orthorhombic HfPbO3 (No. 55)
functional: vdW-DF2
elastic tensor component C33: 230 GPa
elastic tensor component C44: 71.3 GPa
elastic tensor component C66: 74.6 GPa

ZrSiO4 (I41/amd)
functional: SCAN
elastic tensor component C33: 484 GPa
elastic tensor component C44: 105 GPa
elastic tensor component C66: 44.9 GPa
experimental value: C33 490 GPa (ultrasonic pulse superposition and phase comparison), C44 113.3 GPa (zircon), C66 49 GPa (single crystal, 295 K, adiabatic)

L12 Al3Li
functional: DFT-PBE
elastic tensor component C33: 131 GPa
elastic tensor component C44: 38.9 GPa
elastic tensor component C66: 38.9 GPa

RbTiO5P (No. 33)
functional: DFT (LDA)
elastic tensor component C33: 183 GPa
elastic tensor component C44: 58.3 GPa
elastic tensor component C66: 46.7 GPa

chalcopyrite GaCuTe2
functional: MS2
elastic tensor component C33: 80.5 GPa
elastic tensor component C44: 36.8 GPa
elastic tensor component C66: 37.0 GPa

wulfenite (PbMoO4) (I41/a)
functional: DFT-HSE06
elastic tensor component C33: 92.7 GPa
elastic tensor component C44: 24.6 GPa
elastic tensor component C66: 33.6 GPa
experimental value: C33 92 GPa (wulfenite, 298 K), C44 26.4 GPa (wulfenite, single crystal, 298 K), C66 35.4 GPa (single crystal, 293 K)

CuMnO2 (C2/m)
functional: RPBE
elastic tensor component C33: 285 GPa
elastic tensor component C44: 29.0 GPa
elastic tensor component C66: 34.0 GPa

infinite-layer NiLaO2
functional: LAK
elastic tensor component C33: 236 GPa
elastic tensor component C44: 45.4 GPa
elastic tensor component C66: 95.6 GPa

CsCl-type AgLa (No. 221)
functional: vdW-DF-cx
elastic tensor component C33: 69.3 GPa
elastic tensor component C44: 24.8 GPa
elastic tensor component C66: 24.8 GPa
experimental value: C44 20.9 GPa (270 K, elastic constant measurement)

orthoferrosilite (FeSiO3)
functional: PBE+U
elastic tensor component C33: 108 GPa
elastic tensor component C44: 37.8 GPa
elastic tensor component C66: 49.2 GPa

gamma-Sn3N4
functional: RPBE
elastic tensor component C33: 227 GPa
elastic tensor component C44: 120 GPa
elastic tensor component C66: 120 GPa

forsterite (Mg2SiO4)
functional: PBE0
elastic tensor component C33: 330 GPa
elastic tensor component C44: 81.6 GPa
elastic tensor component C66: 66.6 GPa

Cr2MgO4 (No. 63)
functional: HSE06+D3
elastic tensor component C33: 409 GPa
elastic tensor component C44: 142 GPa
elastic tensor component C66: 142 GPa

C15 CaAl2 (Fd-3m)
functional: revPBE+D3
elastic tensor component C33: 129 GPa
elastic tensor component C44: 48.7 GPa
elastic tensor component C66: 48.7 GPa

orthorhombic perovskite GaLaO3
functional: LAK
elastic tensor component C33: 320 GPa
elastic tensor component C44: 102 GPa
elastic tensor component C66: 106 GPa

wurtzite CdSe
functional: rVV10
elastic tensor component C33: 73.4 GPa
elastic tensor component C44: 10.8 GPa
elastic tensor component C66: 12.0 GPa
experimental value: C33 83.6 GPa (single crystal, 298 K), C44 13.17 GPa (hexagonal, single crystal, constant electric field), C66 14.3 GPa (hexagonal, 298 K, ultrasound)

rock-salt CaTe
functional: r2SCAN+D3
elastic tensor component C33: 97.4 GPa
elastic tensor component C44: 21.0 GPa
elastic tensor component C66: 21.0 GPa

NiSO4·H2O (No. 15)
functional: revPBE
elastic tensor component C33: 80.5 GPa
elastic tensor component C44: 29.6 GPa
elastic tensor component C66: 32.4 GPa

V2FeO4 (No. 227)
functional: LAK
elastic tensor component C33: 287 GPa
elastic tensor component C44: 78.9 GPa
elastic tensor component C66: 78.9 GPa

bütschliite K2CaC2O6
functional: B3LYP
elastic tensor component C33: 47.2 GPa
elastic tensor component C44: 13.6 GPa
elastic tensor component C66: 39.6 GPa

HoPO4 (I41/amd)
functional: vdW-DF-cx
elastic tensor component C33: 375 GPa
elastic tensor component C44: 77.7 GPa
elastic tensor component C66: 17.7 GPa

Co3O4 (No. 227)
functional: PBE0
elastic tensor component C33: 328 GPa
elastic tensor component C44: 123 GPa
elastic tensor component C66: 123 GPa

beta-HfB2O5
functional: HSEsol
elastic tensor component C33: 479 GPa
elastic tensor component C44: 165 GPa
elastic tensor component C66: 142 GPa

γ-CuI (No. 216)
functional: vdW-DF2
elastic tensor component C33: 38.8 GPa
elastic tensor component C44: 16.3 GPa
elastic tensor component C66: 16.3 GPa
experimental value: C44 18.2 GPa (sphalerite)